monoclinic Ca3Ag4Al7 intermetallic in C2/m, (20-3) surface / r²SCAN / γ_surf 0.97 J/m^2
rhombohedral Fe5Co2 intermetallic in R-3m / Meep, on r2SCAN / image contrast of the mask's dense lines 94.1 % / mask ΔBF between two pitches 15.5 nm
tau-Co20Al3B6(111) slab / r²SCAN / γ_surf 2.28 J/m^2
Ag4SiO4 in P42/n / r²SCAN / total magnetic moment per atom 0.00 μB/atom
chalcopyrite copper gallium telluride in I-42d / Boltzmann equation in r2SCAN+rVV10 / fractional contribution of intermode tunnelling to κph at room temperature from the phonon Boltzmann equation in r2SCAN 1.21 % / highest-to-lowest directional ratio of lattice thermal conductivity κl at room temperature obtained by solving the BTE with r2SCAN force constants 1.01 / lattice thermal conductivity along the least conductive direction at room temperature (BTE, r2SCAN) 13.06 W/(m·K) / average frequency-normalised phonon linewidth at room temperature (Boltzmann transport, r2SCAN) 0.99 % / r2SCAN BTE lattice thermal conductivity at room temperature, averaged over x, y and z 13.09 W/(m·K) / average lattice thermal conductivity at room temperature for a grain size of 20 nm (r2SCAN+rVV10) 2.65 W/(m·K) [experimental value: thermal conductivity 6.7 W/(m K) (300 K, less the electrons' part, lattice part)]
orthorhombic Sc6CoRu5 intermetallic in Immm / r²SCAN / formation enthalpy -0.52 eV/atom
orthorhombic CaPbZr2O6 (calcium lead zirconium oxide) in Pmc2_1 / r²SCAN / formation enthalpy -3.14 eV/atom
rhombohedral Lu2C (lutetium carbide) in R-3m / r²SCAN / density 9.75 g/cc / signed distance to the hull of all other phases (positive above) -92 meV/atom / cohesive energy 5.91 eV/atom / DOS at EF 0.43 per eV per atom
rhombohedral Co2Ni4Cu intermetallic in R-3m / PBEsol / formation enthalpy 0.01 eV/atom
trigonal LaSnSbO6 in P312 / HSE06 / total magnetic moment per atom 0.00 μB/atom
orthorhombic CdBeSe2 (cadmium beryllium selenide) in Pna2_1 / a photodiode's simulation (drift-diffusion, with HSE06's gap and AMSET on r2SCAN's bands) / efficiency-bandwidth product 0.00 GHz / QE at 470 nm 0.00 %
LuCuO3 in Pnma, element: O, site: O1 / the Bethe-Salpeter equation for an X-ray absorption spectrum (on r2SCAN's bands) (remark: at one of O's 2 sites) / Bethe–Salpeter O 1s photoabsorption cross section at the lowest-energy peak 2.24 Mb
orthorhombic TlPr3O6 (thallium praseodymium oxide) in Cmc2_1 / r²SCAN / lowest mode Grüneisen parameter among Γ-point phonons above 50 cm⁻¹ -0.22 / mode Grüneisen parameter γi for the highest zone-centre optical mode 1.20 / dω/dP of the highest-frequency Γ-point mode 5.50 cm⁻¹ per GPa / maximum phonon frequency ω_max at the Gamma point (no NAC) 563 cm-1 / pressure coefficient of the highest-frequency Raman-active mode 5.50 cm⁻¹ per GPa / bulk modulus from hydrostatic compression 123 GPa
Zr6FeBi2 in P-62m / r²SCAN / density 8.44 g/cc / signed distance to the hull of all other phases (positive above) -18 meV/atom / cohesive energy 5.16 eV/atom / DOS at EF 0.63 per eV per atom
orthorhombic CuGaTeS in I2_12_12_1 / HSEsol / high-frequency dielectric constant 8.11 / frequency of the softest optical mode at the Brillouin-zone center 61 cm-1 / highest zone-centre vibrational frequency including the LO shift 343 cm-1
CaIn2Bi in P4mm / r2SCAN+rVV10 / volume per atom 28.1 Å³ per atom
Hf2Al3C4 in P63/mmc / r²SCAN / incompressibility 207 GPa
hexagonal Zn2GaO2N in P6_3mc / an optimally tuned hybrid (PBE-based, with a spin-orbit correction) / calculated direct–fundamental bandgap difference (optimally tuned hybrid functional) 0.00 eV
orthorhombic K4GeSe4 in Pnma / r²SCAN / high-frequency dielectric constant 3.76
orthorhombic ordered W0.1875Mo0.8125 in Amm2 / r²SCAN / total magnetic moment per atom 0.00 μB/atom
orthorhombic Ti5Tl intermetallic in Cmmm / r²SCAN / incompressibility 109 GPa
orthorhombic Cs5Bi2 intermetallic in Ibam, (121) surface / r²SCAN / γ_surf 0.14 J/m^2
monoclinic Sc3PdGa3 intermetallic in C2/m / r²SCAN / total magnetic moment per atom 0.00 μB/atom
Mn3Cu5 in Cmmm / r²SCAN / maximum atomic magnetic moment μ_max 3.85 μB / spontaneous magnetization 0.00 T / absolute value of the spin polarization at EF 0.00 % / energy of the lowest non-ferromagnetic order relative to the ferromagnetic state -137 meV per magnetic atom